DFT results

## DyPd2Pb (Fm-3m)
MACE-MPA-0 (machine-learned potential) results
volume: 20.6 Å³/atom

## MnNi2Ga3 (P4/mmm)
HSE06 results
remark: not the ground state
volume: 13.0 Å³/atom

## Ba2SiS4 (Ama2)
PBEsol results
volume: 27.4 Å³/atom

## HgSnSTe (I-4m2)
PET-OMat-S (machine-learned potential) results
volume: 27.3 Å³/atom

## NiCuIn2 (P-6m2)
PET-OMat-S (machine-learned potential) results
volume: 17.4 Å³/atom

## Ca4Ir2TiPtN4 (Fmmm)
r2SCAN results
volume: 16.3 Å³/atom

## SrZn6 (P4/mmm)
PET-OMat-S (machine-learned potential) results
volume: 20.6 Å³/atom

## Hf2ZrTiSi4 (Pm), -1.5% uniaxial strain along [100]
SevenNet-0 (machine-learned potential) results
volume: 16.7 Å³/atom

## In3AlSb2As2 (P3m1)
PBE0 results
volume: 30.1 Å³/atom

## Na4BaAs2 (R-3m)
PBEsol results
volume: 26.6 Å³/atom

## SrLaZn2Si2 (P-3m1)
WC results
volume: 22.5 Å³/atom

## CaYAu2Sn2 (P-3m1)
r2SCAN results
volume: 24.2 Å³/atom

## Hf4RuN4 (I4/m)
PBEsol results
volume: 12.1 Å³/atom

## NbV7B8 (C2), +1% biaxial strain parallel to (001)
PET-MAD-S 1.6 (machine-learned potential) results
volume: 9.5 Å³/atom

## EuSi2 (I41/amd)
PBEsol results
volume: 19.6 Å³/atom
observed: EuSi2 (P6/mmm): volume = 21.24 Å³/atom (diffraction)

## tetragonal InTe
r2SCAN results
volume: 33.3 Å³/atom
observed: InTe (Fm-3m): volume = 29.22 Å³/atom (diffraction)